Within PET-OMAD-S+D3(BJ) (machine-learned potential), Ga2TeSe (space group R3m) is found to have a single-crystal elastic constant C44 of 16.59 GPa. Within MACE-MPA-0 (machine-learned potential), Bi3Sb5 (bismuth antimonide) (space group #160) is found to have a single-crystal elastic constant C44 of 14.16 GPa, a polycrystalline Poisson's ratio ν (Hill average) of 0.330, a longitudinal sound velocity vl (polycrystalline) of 2.591 km/s, a transverse elastic wave velocity in the polycrystal of 1.304 km/s and an elastic-constant Debye temperature TD of 134.1 K. Within MACE-MPA-0 (machine-learned potential), YScIn2O6 (yttrium scandium indium oxide) (space group #164) is found to have a single-crystal elastic constant C44 of 66.13 GPa, a polycrystalline Poisson's ratio ν (Hill average) of 0.338, a longitudinal sound velocity vl (polycrystalline) of 6.417 km/s, a transverse elastic wave velocity in the polycrystal of 3.173 km/s and an elastic-constant Debye temperature TD of 440.1 K. Within SevenNet-l3i5 (machine-learned potential), Cs4NbPtF12 (space group P-3m1) is found to have a single-crystal elastic constant C44 of 2.16 GPa. Within SevenNet-0 (machine-learned potential), GaInSb2 (gallium indium antimonide) (space group #156) is found to have a single-crystal elastic constant C44 of 12.38 GPa. Within MACE-MPA-0 (machine-learned potential), BaSrPb2O6 (barium strontium lead oxide) (space group #123) is found to have a single-crystal elastic constant C44 of 38.46 GPa, a polycrystalline Poisson's ratio ν (Hill average) of 0.287, a longitudinal sound velocity vl (polycrystalline) of 4.810 km/s, a transverse elastic wave velocity in the polycrystal of 2.628 km/s and an elastic-constant Debye temperature TD of 345.6 K. Within DFT-PBE, GaAlBi2 intermetallic (space group #115) (constrained to the GaAlSb2 lattice) (remark: doubtful) is found to have a single-crystal elastic constant C44 of 22.28 GPa, a polycrystalline Poisson's ratio ν (Hill average) of 0.365, a longitudinal sound velocity vl (polycrystalline) of 3.388 km/s, a transverse elastic wave velocity in the polycrystal of 1.562 km/s and an elastic-constant Debye temperature TD of 168.3 K. Within PET-OMat-S (machine-learned potential), NbMoN2 (niobium molybdenum nitride) (space group #164) is found to have a single-crystal elastic constant C44 of 241.8 GPa, a polycrystalline Poisson's ratio ν (Hill average) of 0.249, a longitudinal sound velocity vl (polycrystalline) of 8.221 km/s, a transverse elastic wave velocity in the polycrystal of 4.751 km/s and an elastic-constant Debye temperature TD of 715.6 K. Within MACE-MPA-0 (machine-learned potential), KLaTa2O6 (space group P4/mmm) is found to have a single-crystal elastic constant C44 of 43.37 GPa. Within PET-OMAD-S (machine-learned potential), Ga2AlBi3 intermetallic (space group #164) is found to have a single-crystal elastic constant C44 of 8.91 GPa. Within SevenNet-l3i5 (machine-learned potential), BaPbSn2O6 (space group P4/mmm) is found to have a single-crystal elastic constant C44 of 80.21 GPa. Within GFN1-xTB (tight binding), Al3PAs2 (space group #119) (constrained to the Ga3PAs2 lattice) is found to have a single-crystal elastic constant C44 of 34.06 GPa, a polycrystalline Poisson's ratio ν (Hill average) of 0.227, a longitudinal sound velocity vl (polycrystalline) of 5.039 km/s, a transverse elastic wave velocity in the polycrystal of 2.994 km/s and an elastic-constant Debye temperature TD of 344.7 K. Co2NiCu intermetallic (space group #139) was studied in EAM (force field), where its single-crystal elastic constant C44 equals 105.3 GPa, its polycrystalline Poisson's ratio ν (Hill average) equals 0.320, its longitudinal sound velocity vl (polycrystalline) equals 5.411 km/s, its transverse elastic wave velocity in the polycrystal equals 2.782 km/s and its elastic-constant Debye temperature TD equals 414.2 K. ScC (space group Fm-3m) (on the lattice of NbC) was studied in DFT-PBEsol, where its single-crystal elastic constant C44 equals 60.17 GPa, its polycrystalline Poisson's ratio ν (Hill average) equals 0.328, its longitudinal sound velocity vl (polycrystalline) equals 9.599 km/s, its transverse elastic wave velocity in the polycrystal equals 4.858 km/s and its elastic-constant Debye temperature TD equals 729.0 K. hexagonal diamond Sn (space group P63/mmc) was studied in DFT-r2SCAN, where its single-crystal elastic constant C44 equals 20.63 GPa, its polycrystalline Poisson's ratio ν (Hill average) equals 0.254, its empirically predicted hardness HV equals 3.835 GPa, its longitudinal sound velocity vl (polycrystalline) equals 3.717 km/s, its transverse elastic wave velocity in the polycrystal equals 2.135 km/s and its elastic-constant Debye temperature TD equals 215.0 K. Experiment gives Sn (I41/amd) a Poisson's ratio of 0.36 and a transverse speed of sound of 1670 m/s (298 K, rolled). Experiment gives Sn (body-centred tetragonal, I41/amd) a Knoop hardness of 7 kgf/mm². Experiment gives Sn (phase not stated) a Debye temperature of 195 K (calorimetric, low temperature). Experiment gives Sn (white, I41/amd) a longitudinal speed of sound of 3.3 km/s (298 K). Within MACE-MPA-0 (machine-learned potential), Pb5Zr3Sn2O15 (space group R3m) is found to have a single-crystal elastic constant C44 of 19.85 GPa, a polycrystalline Poisson's ratio ν (Hill average) of 0.345, a longitudinal sound velocity vl (polycrystalline) of 4.545 km/s, a transverse elastic wave velocity in the polycrystal of 2.208 km/s and an elastic-constant Debye temperature TD of 299.8 K. CdZn3SSe3 (space group #160) was studied in PET-OMAD-S (machine-learned potential), where its single-crystal elastic constant C44 equals 21.51 GPa, its polycrystalline Poisson's ratio ν (Hill average) equals 0.325, its longitudinal sound velocity vl (polycrystalline) equals 4.261 km/s, its transverse elastic wave velocity in the polycrystal equals 2.171 km/s and its elastic-constant Debye temperature TD equals 255.0 K. PdPtNi2 intermetallic (space group #99) was studied in EAM (force field), where its single-crystal elastic constant C44 equals 88.88 GPa, its polycrystalline Poisson's ratio ν (Hill average) equals 0.362, its longitudinal sound velocity vl (polycrystalline) equals 4.427 km/s, its transverse elastic wave velocity in the polycrystal equals 2.058 km/s and its elastic-constant Debye temperature TD equals 295.1 K. Within PET-OMat-S (machine-learned potential), PbFe2SnO6 (lead iron tin oxide) (space group #146) is found to have a single-crystal elastic constant C44 of 42.43 GPa, a polycrystalline Poisson's ratio ν (Hill average) of 0.321, a longitudinal sound velocity vl (polycrystalline) of 5.298 km/s, a transverse elastic wave velocity in the polycrystal of 2.718 km/s and an elastic-constant Debye temperature TD of 389.9 K. Within SevenNet-0 (machine-learned potential), SrVBi2 intermetallic (space group #139) is found to have a single-crystal elastic constant C44 of 12.60 GPa. Zn5S2SeTe2 (space group I-4m2) was studied in Stillinger-Weber (force field), where its single-crystal elastic constant C44 equals 36.25 GPa, its polycrystalline Poisson's ratio ν (Hill average) equals 0.329, its longitudinal sound velocity vl (polycrystalline) equals 5.094 km/s, its transverse elastic wave velocity in the polycrystal equals 2.570 km/s and its elastic-constant Debye temperature TD equals 297.4 K. Within PET-MAD-S 1.6 (machine-learned potential), TaNbMoP3 (tantalum niobium molybdenum phosphide) (space group #156) is found to have a single-crystal elastic constant C44 of 153.0 GPa. rock-salt zirconium nitride (space group #225) was studied in DFT-PBE, where its single-crystal elastic constant C44 equals 117.1 GPa, its polycrystalline Poisson's ratio ν (Hill average) equals 0.254, its longitudinal sound velocity vl (polycrystalline) equals 7.912 km/s, its transverse elastic wave velocity in the polycrystal equals 4.545 km/s and its elastic-constant Debye temperature TD equals 651.7 K. Experiment gives it a C44 of 138 GPa (rock salt), a Poisson's ratio of 0.25 and a Debye temperature of 515 K (calorimetric, heat capacity). Within SevenNet-0 (machine-learned potential), TaSi4C5 (space group R3m) is found to have a single-crystal elastic constant C44 of 79.05 GPa.